DFT results

Task: estimate the PBE+D3(BJ) result for Re2S3Se (space group P3m1, #156).
Answer: density 8.712 g/cm³, mean distance to the nearest neighbour 2.415 Å, lattice constant a 3.145 Å, lattice constant c 12.19 Å and mean distance from the Re site to its 6 nearest neighbours 2.436 Å

Q: What does PBEsol give for TiAl3-type TaGa3 (P = 9 GPa)?
A: The computed band gap is 0.00 eV.

Task: estimate the PBEsol result for AgTaS3 (space group Amm2, #38).
Answer: volume 19.0 Å³ per atom
As measured, AgTaS3 (Cmc21) has a volume of 18.39 Å³/atom (diffraction).

Task: estimate the PBE result for Ni2Cu3Al3 (space group P4mm, #99).
Answer: density of states within about 0.2 eV of the Fermi level 0.401 states/eV per atom

Task: estimate the PBE result for SnZn2O3 (space group Imm2, #44).
Answer: formation energy -1.22 eV per atom

Q: What does GW (G₀W₀@PBE) give for InAlN2 (space group P-4m2)?
A: The computed smallest direct gap is 1.821 eV.
Measurements on Al0.5In0.5N (alloy, wurtzite, P63mc) find an optical gap of 2.56 eV (film, sputtered on sapphire, degenerate n-type 10^20-10^21 cm-3, Burstein-Moss shifted).

Task: estimate the PET-OMAD-S (machine-learned potential) result for SrTiO3 (space group Amm2).
Answer: energy relative to the P4mm structure -0.20 meV/atom

Q: What does r2SCAN give for BaPbHf2O6 (space group P4/mmm)?
A: The lattice constant a is 4.142 Å, the lattice constant c is 8.279 Å, the density is 9.324 g/cm³, the mean distance to the nearest neighbour is 2.237 Å, the shortest distance from O to its first shell of neighbours is 2.048 Å and the longest distance from O to its first shell of neighbours is 2.091 Å.